Computed values

Compound	Symmetry	Case	Functional	Remark	Result	experiment
Hf$_6$Rh$_3$Au$_4$Sn$_7$	C2, No. 5	-	r2SCAN	-	E$_f$ -0.60 eV/atom	-
ScIBr	I4/m	-	r²SCAN+rVV10	-	mean atomic volume 30.6 A^3/atom	-
ZrV$_2$O$_7$	P6$_3$/mmc, No. 194	-	r²SCAN+U	-	total magnetic moment per atom 0.00 μB per atom	-
orthorhombic Cr$_3$C$_2$	-	-	r2SCAN	-	total magnetic moment per atom 0.00 μB per atom	-
La8Si3I4	R-3m	-	the learned potential PET-MAD, at its own relaxed structure and not DFT's	-	MLIP-relaxed volume 34.62 A^3/atom; ML-potential energy of formation for structures optimised with the same potential -1.054 eV/atom; machine-learned force field energy above the hull of competing phases at MLFF-optimised geometries 65 meV atom⁻¹	-
Cs$_2$LiAlF$_6$	Fm$\bar{3}$m, No. 225	-	r²SCAN+rVV10	-	computed smallest direct gap 8.36 eV	-
CuI	P3m1, No. 156	-	vdW-DF-cx	-	total magnetic moment per atom 0.00 μB per atom	-
NaFe5O8	R3m	-	r²SCAN+U	-	mean atomic volume 11.0 A^3/atom	-
Na$_2$TiSbO$_5$F	Pc, No. 7	-	r2SCAN	-	E$_f$ -2.45 eV/atom	-
plumboselite (Pb$_3$O$_2$(SeO$_3$))	Cmc2$_1$, No. 36	-	r²SCAN+rVV10	-	bulk modulus 48 GPa	-
NaTl$_2$TaS$_4$	I$\bar{4}$2m, No. 121	-	PBE	-	computed energy band gap 2.11 eV	-
Li$_4$CuZnO$_4$	Pmm2, No. 25	-	r2SCAN	-	mean atomic volume 9.5 A^3/atom	-
Sb$_2$Te$_2$Se	P2$_1$/m, No. 11	-	HSE06	-	computed energy band gap 0.69 eV	Sb2Te2Se (alloy, R-3m): band gap = 0.24 eV (300 K, infrared transmission)
LiAsSe$_2$	Cc, No. 9	-	rev-vdW-DF2	-	calculated density 4.62 g/cm^3; formation energy ΔE$_{cp}$ relative to the most competing phases -14 meV atom⁻¹	-
HgBr$_2$	Cmc2$_1$, No. 36	-	rev-vdW-DF2	-	E$_{latt}$ 78.6 kJ mol⁻¹	-
SrLa$_4$ON$_4$	Immm, No. 71	-	HSE06	-	computed smallest direct gap 1.55 eV; calculated density 6.47 g/cm^3; formation energy ΔE$_{cp}$ relative to the most competing phases 18 meV atom⁻¹	-
CsMoBr3	C2/c	-	r²SCAN+U+rVV10	-	E$_f$ -1.26 eV/atom	-
Tl$_2$MnCrCl$_6$	P2$_1$/c, No. 14	-	r²SCAN+U	the magnetic order is undecided	total magnetic moment per atom 0.90 μB per atom	-
Eu$_2$Ge$_2$O$_7$	C2/m, No. 12	-	the learned potential PET-OMATPES, at its own relaxed structure and not DFT's	-	MLIP-relaxed volume 14.75 A^3/atom; ML-potential energy of formation for structures optimised with the same potential -2.490 eV/atom; machine-learned force field energy above the hull of competing phases at MLFF-optimised geometries 44 meV atom⁻¹	-
MnFeSi$_2$N$_4$	P2$_1$, No. 4	-	r2SCAN	-	calculated density 4.40 g/cm^3; formation energy ΔE$_{cp}$ relative to the most competing phases 36 meV atom⁻¹; atomization energy per atom 5.43 eV/atom	-
Ba$_4$Fe$_4$O$_9$	Fmmm, No. 69	-	r²SCAN+U	-	computed smallest direct gap 2.26 eV	-
TbMnWO$_6$	P2$_1$, No. 4	-	r²SCAN+U	4f moments left out	maximum magnetic moment on an individual atom 3.33 μ_B; magnetisation μ$_{0M}$ 0.00 T; lowest energy among non-FM spin configurations, referenced to FM -3 meV per magnetic atom	-
Ca$_2$CoTcO$_5$	Pnma, No. 62	double counting: following, kelvin: 600	PBEsol+DMFT at 600 K	-	minimum of the magnetic-ion character at the VBM and at the CBM (DMFT, 0 if gapless or if the gap is set by a wide band) 66 %	-
ZrTa$_4$C$_5$	I4/m, No. 87	-	PBE	-	computed energy band gap 0.00 eV	-